Relaxed structures from a DFT study of Mn on Sn's site in SnO2 (P42/mnm); neutral

They can include metastable forms, forms that only their symmetry keeps from distorting, and reference structures, such as a clean host or a free molecule. Many lattices were held, and may come from another functional.

A supercell with the defect (1 Mn, 48 O and 23 Sn atoms, net moment 3 μB), relaxed in r2SCAN:
72
Lattice="9.5296 0 0 0 9.5296 0 0 0 9.6208" pbc="T T T"
Mn 0 0.001 0
Sn 4.765 0 0
O 1.383 1.383 0
O 6.201 1.469 0
O 3.281 3.281 0
O 8.06 3.328 0
Sn 0 4.765 0
Sn 4.765 4.765 0
O 1.469 6.201 0
O 6.248 6.248 0
O 3.328 8.06 0
O 8.147 8.146 0
O 8.646 0.884 1.491
O 0.884 8.646 1.491
O 3.829 0.915 1.602
Sn 2.349 2.349 1.591
Sn 7.169 2.361 1.587
O 0.915 3.829 1.602
O 5.696 3.834 1.598
O 3.834 5.696 1.598
O 8.614 5.701 1.602
Sn 2.361 7.169 1.587
Sn 7.181 7.181 1.591
O 5.701 8.614 1.602
Sn 0 0 3.172
Sn 4.765 0 3.203
O 6.249 1.437 3.196
O 1.45 1.451 3.213
O 3.3 3.3 3.192
O 8.092 3.28 3.196
Sn 0 4.765 3.204
Sn 4.765 4.765 3.198
O 1.437 6.249 3.196
O 6.229 6.229 3.192
O 3.28 8.092 3.196
O 8.079 8.079 3.213
O 3.853 0.935 4.81
O 8.611 0.918 4.811
Sn 2.39 2.39 4.81
Sn 7.156 2.373 4.811
O 5.694 3.836 4.811
O 0.935 3.853 4.811
O 3.836 5.694 4.81
O 8.594 5.676 4.81
Sn 7.139 7.139 4.811
Sn 2.373 7.156 4.81
O 0.918 8.612 4.81
O 5.676 8.594 4.811
Sn 0 0.001 6.449
Sn 4.765 0 6.418
O 6.249 1.437 6.425
O 1.451 1.45 6.408
O 3.3 3.3 6.429
O 8.092 3.281 6.425
Sn 0 4.765 6.418
Sn 4.765 4.765 6.423
O 1.437 6.249 6.425
O 6.229 6.229 6.429
O 3.28 8.092 6.425
O 8.08 8.079 6.409
O 3.829 0.915 8.019
Sn 2.349 2.349 8.03
Sn 7.169 2.361 8.034
O 0.915 3.828 8.019
O 5.696 3.834 8.023
O 3.833 5.696 8.023
O 8.615 5.7 8.019
Sn 2.36 7.169 8.034
Sn 7.181 7.181 8.03
O 5.701 8.614 8.019
O 8.646 0.884 8.13
O 0.884 8.646 8.131

A supercell with the defect (1 Mn, 128 O and 63 Sn atoms, net moment 3 μB), relaxed in r2SCAN:
192
Lattice="-9.5296 -9.5296 0 9.5296 -9.5296 0 0 -9.5296 12.8278" pbc="T T T"
O -1.472 -15.726 0
Sn -0.002 -14.289 0
O -3.305 -12.835 0
O 1.457 -12.835 0
O -6.197 -11.001 0
O -1.457 -10.986 0
O 3.305 -10.986 0
Sn -4.76 -9.532 0
Sn 0 -9.53 0
Sn 4.76 -9.528 0
O -8.145 -8.146 0
O -3.305 -8.074 0
O 1.457 -8.073 0
O 6.197 -8.058 0
O -6.245 -6.245 0
O -1.457 -6.224 0
O 3.305 -6.224 0
Sn -4.765 -4.765 0
Sn 0.002 -4.77 0
Sn 4.765 -4.765 0
O -3.284 -3.285 0
O 1.472 -3.333 0
O -1.384 -1.384 0
Mn 0 0 0
O -0.886 -18.172 1.48
O -8.643 -10.416 1.48
Sn -2.364 -16.695 1.584
Sn 2.351 -16.708 1.588
O -3.834 -15.226 1.604
O 0.92 -15.225 1.597
O -5.696 -13.363 1.604
O -0.92 -13.363 1.607
O 3.84 -13.369 1.597
Sn -7.165 -11.894 1.584
Sn -2.381 -11.911 1.605
Sn 2.381 -11.91 1.604
Sn 7.179 -11.88 1.588
O -3.834 -10.45 1.607
O 0.924 -10.454 1.608
O 5.696 -10.449 1.597
O -5.695 -8.61 1.597
O -0.924 -8.605 1.608
O 3.834 -8.609 1.607
Sn -2.381 -7.149 1.604
Sn 2.382 -7.148 1.605
O -3.84 -5.69 1.597
O 0.92 -5.696 1.607
O -0.92 -3.834 1.597
Sn 0 -19.059 3.147
O -3.282 -17.622 3.19
O 1.45 -17.61 3.201
O -1.437 -15.777 3.19
O 3.3 -15.759 3.19
Sn -4.765 -14.294 3.198
Sn 0.003 -14.297 3.204
Sn 4.765 -14.294 3.203
O -8.092 -12.812 3.19
O -3.306 -12.836 3.208
O 1.46 -12.838 3.209
O 6.229 -12.83 3.189
O -6.248 -10.966 3.19
O -1.456 -10.986 3.212
O 3.308 -10.989 3.209
O 8.08 -10.979 3.201
Sn -4.767 -9.527 3.204
Sn 0 -9.529 3.217
Sn 4.768 -9.533 3.204
O -3.308 -8.071 3.209
O 1.457 -8.073 3.212
O -1.459 -6.221 3.209
O 3.306 -6.223 3.208
Sn -0.003 -4.762 3.204
O 0.921 -19.981 4.777
O -0.921 -18.138 4.777
O 3.841 -18.132 4.809
Sn -2.378 -16.682 4.8
Sn 2.386 -16.673 4.802
O -3.837 -15.223 4.803
O 0.927 -15.219 4.809
O 5.689 -15.219 4.81
O -5.693 -13.366 4.803
O -0.928 -13.375 4.808
O 3.841 -13.37 4.81
O 8.602 -13.37 4.809
Sn -7.152 -11.907 4.8
Sn -2.381 -11.911 4.813
Sn 2.382 -11.911 4.815
Sn 7.143 -11.916 4.802
O -3.846 -10.458 4.808
O 0.924 -10.454 4.825
O 5.689 -10.457 4.809
O -0.924 -8.605 4.825
O 3.846 -8.601 4.808
Sn -2.382 -7.148 4.815
Sn 2.382 -7.148 4.813
O 0.928 -5.684 4.808
O -1.459 -20.518 6.405
Sn 0 -19.059 6.388
O -3.304 -17.604 6.407
O 1.459 -17.601 6.405
O -6.221 -15.75 6.415
O -1.455 -15.754 6.407
O 3.308 -15.75 6.413
Sn -4.765 -14.294 6.409
Sn 0 -14.294 6.414
Sn 4.765 -14.294 6.419
O -8.075 -12.834 6.407
O -3.308 -12.838 6.415
O 1.455 -12.834 6.421
O 6.221 -12.838 6.413
O -6.225 -10.984 6.407
O -1.459 -10.988 6.422
O 3.305 -10.984 6.42
Sn -4.765 -9.53 6.414
Sn 0 -9.529 6.44
Sn 4.765 -9.53 6.414
O -3.304 -8.075 6.42
O 1.459 -8.071 6.423
O -1.455 -6.225 6.42
Sn 0 -4.765 6.414
O -0.928 -22.905 8.02
Sn -2.382 -21.441 8.014
Sn 2.382 -21.441 8.013
O -3.846 -19.988 8.02
O 0.924 -19.983 8.003
O -5.689 -18.132 8.019
O -0.924 -18.135 8.003
O 3.846 -18.131 8.02
Sn -7.143 -16.673 8.026
Sn -2.382 -16.677 8.013
Sn 2.382 -16.678 8.015
Sn 7.152 -16.682 8.028
O -8.602 -15.219 8.019
O -3.84 -15.219 8.017
O 0.928 -15.213 8.02
O 5.693 -15.223 8.025
O -5.689 -13.37 8.017
O -0.927 -13.37 8.019
O 3.837 -13.366 8.025
Sn -2.386 -11.916 8.025
Sn 2.378 -11.907 8.028
O -3.841 -10.457 8.019
O 0.921 -10.451 8.051
O -0.921 -8.608 8.051
Sn 0.003 -23.827 9.624
O -3.306 -22.366 9.62
O 1.459 -22.368 9.619
O -1.457 -20.515 9.616
O 3.308 -20.518 9.619
Sn -4.768 -19.056 9.624
Sn 0 -19.059 9.61
Sn 4.767 -19.062 9.624
O -8.08 -17.609 9.627
O -3.308 -17.6 9.619
O 1.456 -17.603 9.616
O 6.248 -17.622 9.638
O -6.229 -15.758 9.638
O -1.46 -15.75 9.619
O 3.306 -15.753 9.62
O 8.092 -15.777 9.638
Sn -4.765 -14.294 9.625
Sn -0.003 -14.292 9.624
Sn 4.765 -14.294 9.63
O -3.3 -12.83 9.638
O 1.437 -12.812 9.638
O -1.45 -10.979 9.627
O 3.282 -10.966 9.638
Sn 0 -9.529 9.681
O 0.92 -24.755 11.231
O -0.92 -22.893 11.221
O 3.84 -22.899 11.231
Sn -2.382 -21.441 11.223
Sn 2.381 -21.44 11.223
O -3.834 -19.98 11.221
O 0.924 -19.984 11.22
O 5.695 -19.979 11.231
O -5.696 -18.139 11.231
O -0.924 -18.135 11.22
O 3.834 -18.138 11.221
Sn -7.179 -16.708 11.24
Sn -2.381 -16.678 11.223
Sn 2.381 -16.678 11.223
Sn 7.165 -16.695 11.244
O -3.84 -15.219 11.231
O 0.92 -15.225 11.221
O 5.696 -15.226 11.224
O -0.92 -13.363 11.231
O 3.834 -13.363 11.224
Sn -2.351 -11.88 11.24
Sn 2.364 -11.894 11.244
O 8.643 -18.172 11.348
O 0.887 -10.416 11.348

A supercell with the defect (1 Mn, 48 O and 23 Sn atoms, net moment 3 μB), relaxed in HSE06:
72
Lattice="9.5124 0 0 0 9.5124 0 0 0 9.5805" pbc="T T T"
Mn 0 0 0
Sn 4.756 0 0
O 1.381 1.381 0
O 6.193 1.467 0
O 3.273 3.273 0
O 8.046 3.32 0
Sn 0 4.756 0
Sn 4.756 4.756 0
O 1.467 6.193 0
O 6.24 6.24 0
O 3.32 8.046 0
O 8.132 8.132 0
O 8.632 0.881 1.487
O 0.881 8.631 1.487
O 3.823 0.912 1.595
Sn 2.344 2.344 1.585
Sn 7.156 2.357 1.581
O 0.912 3.823 1.595
O 5.684 3.828 1.591
O 3.829 5.684 1.591
O 8.6 5.69 1.595
Sn 2.357 7.156 1.58
Sn 7.168 7.168 1.585
O 5.69 8.6 1.595
Sn 0 0 3.16
Sn 4.756 0 3.19
O 1.448 1.449 3.199
O 6.238 1.437 3.183
O 3.293 3.293 3.179
O 8.076 3.275 3.183
Sn 0 4.756 3.19
Sn 4.756 4.756 3.184
O 1.437 6.238 3.182
O 6.219 6.219 3.179
O 3.275 8.075 3.182
O 8.063 8.064 3.199
O 3.846 0.932 4.79
O 8.596 0.916 4.79
Sn 2.386 2.386 4.79
Sn 7.143 2.37 4.79
O 0.932 3.846 4.79
O 5.682 3.83 4.79
O 3.83 5.682 4.79
O 8.581 5.666 4.79
Sn 2.37 7.143 4.79
Sn 7.126 7.126 4.79
O 0.916 8.596 4.79
O 5.666 8.581 4.79
Sn 0 0 6.421
Sn 4.756 0 6.39
O 1.449 1.448 6.381
O 6.238 1.437 6.398
O 3.293 3.293 6.401
O 8.075 3.275 6.398
Sn 0 4.756 6.39
Sn 4.756 4.756 6.396
O 1.437 6.238 6.398
O 6.219 6.219 6.401
O 3.275 8.076 6.398
O 8.064 8.063 6.381
O 3.823 0.912 7.985
Sn 2.344 2.344 7.996
Sn 7.156 2.357 8
O 0.912 3.823 7.985
O 5.684 3.829 7.99
O 3.828 5.684 7.99
O 8.6 5.69 7.985
Sn 2.357 7.156 8
Sn 7.168 7.168 7.996
O 5.69 8.6 7.985
O 8.631 0.881 8.093
O 0.881 8.632 8.094

A supercell with the defect (1 Mn, 48 O and 23 Sn atoms, net moment 3 μB), relaxed in PBEsol:
72
Lattice="9.5435 0 0 0 9.5435 0 0 0 9.6478" pbc="T T T"
Mn 0 0 0
Sn 4.772 0 0
O 1.382 1.382 0
O 6.209 1.476 0
O 3.283 3.283 0
O 8.068 3.334 0
Sn 0 4.772 0
Sn 4.772 4.772 0
O 1.476 6.209 0
O 6.261 6.261 0
O 3.334 8.068 0
O 8.162 8.162 0
O 8.665 0.879 1.482
O 0.879 8.664 1.483
O 3.835 0.914 1.606
Sn 2.349 2.349 1.593
Sn 7.182 2.362 1.591
O 0.913 3.835 1.606
O 5.703 3.84 1.603
O 3.841 5.703 1.602
O 8.63 5.708 1.606
Sn 2.362 7.182 1.59
Sn 7.194 7.194 1.593
O 5.708 8.63 1.606
Sn 0 0 3.179
Sn 4.772 0 3.212
O 6.264 1.438 3.204
O 1.453 1.455 3.222
O 3.302 3.302 3.199
O 8.106 3.28 3.204
Sn 0 4.772 3.212
Sn 4.772 4.772 3.206
O 6.241 6.241 3.199
O 1.439 6.263 3.204
O 3.281 8.105 3.204
O 8.089 8.09 3.222
O 3.863 0.937 4.824
O 8.626 0.917 4.824
Sn 2.396 2.396 4.824
Sn 7.167 2.376 4.824
O 5.7 3.843 4.824
O 0.937 3.863 4.824
O 3.843 5.7 4.824
O 8.607 5.681 4.824
Sn 7.148 7.148 4.824
Sn 2.376 7.167 4.824
O 0.917 8.626 4.824
O 5.681 8.607 4.824
Sn 4.772 0 6.436
O 6.263 1.439 6.444
O 1.455 1.453 6.426
O 3.302 3.302 6.449
O 8.105 3.281 6.444
Sn 0 4.772 6.436
Sn 4.772 4.772 6.442
O 6.241 6.241 6.449
O 1.438 6.264 6.443
O 3.28 8.106 6.443
O 8.09 8.089 6.426
Sn 0 0 6.469
O 3.835 0.913 8.042
O 0.914 3.835 8.042
O 5.703 3.841 8.045
O 3.84 5.703 8.045
O 8.63 5.708 8.042
O 5.708 8.63 8.042
Sn 2.349 2.349 8.055
Sn 7.182 2.362 8.057
Sn 2.362 7.182 8.057
Sn 7.194 7.194 8.055
O 8.664 0.879 8.165
O 0.879 8.665 8.165
